Benchmark for CeCo2Ge2 (I4/mmm)

Lattice constant a: calculated: PBEsol 3.999 Å | lab: 4.071 Å (CeAl2Ga2 type); 4.09 Å (ThCr2Si2-type tetragonal, 300 K, powder x-ray diffraction)
Lattice constant c: calculated: PBEsol 9.842 Å | lab: 10.17 Å (CeAl2Ga2 type); 10.23 Å (ThCr2Si2-type tetragonal, 300 K, powder x-ray diffraction)